DFT results

Crystal & Space group & System & experiment & Theory & Remark & Result \\
\hline
Ga$_4$BSb$_5$ & Imm2 & - & - & hybrid DFT (HSE06) & doubtful & conduction-band effective mass 0.07 m_e \\
Ga$_3$AlN$_2$SbP & Cm & - & - & optB88-vdW & - & mean atomic volume 17.8 Å^3/atom \\
Sn$_4$ZnPbS$_2$Te$_4$ & Cm & - & - & DFT-PBEsol & without LO-TO splitting & highest Γ-point phonon frequency 276 1/cm \\
cubic Laves phase NbCr$_2$ & - & under uniaxial strain of +0.8% in the [001] direction & unstrained NbCr2 (Fd-3m): volume = 14.13 Å³/atom (diffraction) & DFT (r2SCAN) & - & mean atomic volume 13.8 Å^3/atom \\